## Sr₂Cu₂Cr₂TeS₅ (Pm), on the lattice of Ba2Cu2Cr2TeS5
WC results
net moment: 0.5 μB/atom

## Fe3CoSi4 (R3)
PBEsol+SOC results
net moment: 0.2 μB/atom

## iron trichloride (FeCl₃), two-dimensional crystal
r2SCAN meta-GGA results
remark: not the ground state
net moment: 1.2 μB/atom

## RaMoF₆ (R3̄m), +1% biaxial strain in the (11-20) plane
r2SCANh results
net moment: 0.2 μB/atom

## disodium hexafluoroiridate (Na₂IrF₆) (P3̄1m)
DFT (PBEsol) results
net moment: 0.1 μB/atom

## MgVBr₆ (R3̄)
HSEsol results
net moment: 0.1 μB/atom

## WCo₄Ir₄ (Cm)
HSE06 hybrid DFT results
net moment: 0.9 μB/atom

## Fe₅Hg (Cmmm)
HISS results
net moment: 2.7 μB/atom

## Fe₃Pb (P4mm)
mBEEF results
remark: not the ground state
net moment: 0.0 μB/atom

## Sr2ErPt4Si3 (P-4m2), -2% biaxial strain in the (001) plane
DFT (PBEsol) results
net moment: 0.3 μB/atom

## Mn₄Fe₂GeSi (P4̄m2), -3.6% biaxial strain in the (001) plane
WC results
remark: doubtful
net moment: 0.5 μB/atom

## WTaMoCo₅ (Cm), on the lattice of WTaMoRu5
r2SCAN meta-GGA results
remark: doubtful
net moment: 1.2 μB/atom

## WFe₃Ni₄ (I4/mmm)
r2SCAN meta-GGA results
net moment: 1.2 μB/atom

## alpha-TeVO₄ (P2₁/c), +1.5% biaxial strain in the (100) plane, other dimensions held
HSEsol results
net moment: 0.2 μB/atom

## HfFe₄Co (F4̄3m)
LAK results
net moment: 1.9 μB/atom

## chromium diantimonide (CrSb₂) (Pnn2), +2% uniaxial strain along [100], other dimensions held
DFT (PBEsol) results
net moment: 0.0 μB/atom
measured: unstrained CrSb2 (I4/mcm): saturation moment per atom = 0.4 μB (saturation moment)

## Sr₄CrFeO₆ (C2/m), -0.8% uniaxial strain along [001]
r2SCAN meta-GGA results
net moment: 0.0 μB/atom

## Y₂CoNi₄Si₃ (P4̄m2), +2% uniaxial strain along [100], other dimensions held
SOGGA results
net moment: 0.2 μB/atom

## SmAg₂Ge₂ (I4/mmm), -2% biaxial strain in the (001) plane
mTASK results
net moment: 1.1 μB/atom

## CoCu6 (R-3)
optB88-vdW results
net moment: 0.2 μB/atom

## L12 Mn₃Ge (Pm3̄m), +1.6% biaxial strain in the (111) plane, other dimensions held
WC results
net moment: 1.8 μB/atom
measured: unstrained Mn3Ge (D0_22, I4/mmm): saturation moment per atom = 0.23 μB (298 K, composition Mn3.4Ge)

## weberite-type Gd₃NbO₇ (C222₁), +3% shear strain between [010] and [100]
r2SCAN meta-GGA results
net moment: 1.9 μB/atom

## PuGe2 (C2/c), +0.75% uniaxial strain along [001]
HSE06 hybrid DFT results
net moment: 0.0 μB/atom

## SrAg₂IrF₈ (P2/m), on the lattice of BaAg2IrF8
DFT-LDA results
remark: doubtful: the smearing may have much effect on the result
net moment: 0.0 μB/atom

## Co₄PtFe (Pmm2)
DFT (PBEsol) results
net moment: 1.6 μB/atom

## RhNi₃Ag₂ (Amm2)
BEEF-vdW results
net moment: 0.4 μB/atom

## Co2B (I4/mcm)
DFT (PBEsol) results
remark: doubtful: two programs disagree under PBEsol
net moment: 0.6 μB/atom
measured: saturation moment per atom = 0.507 μB (printed per 3d atom)

## CrFe₂Ni₅ (I4/mmm)
r2SCAN meta-GGA results
remark: doubtful: it relaxed to a cell whose proportions differ from the given one's by over 8%
net moment: 1.7 μB/atom

## V₂OF₅ (C2)
HSE06 hybrid DFT results
net moment: 0.4 μB/atom

## NiPd₃ (Cmmm), on the lattice of PtPd3
DFT-LDA results
net moment: 0.4 μB/atom

## Mn₂Ni₄PtPd (Pmmm), +2.25% biaxial strain in the (001) plane, other dimensions held
DFT (PBEsol) results
net moment: 1.2 μB/atom

## BaNiSe₂O₈ (R3̄)
LAK results
net moment: 0.2 μB/atom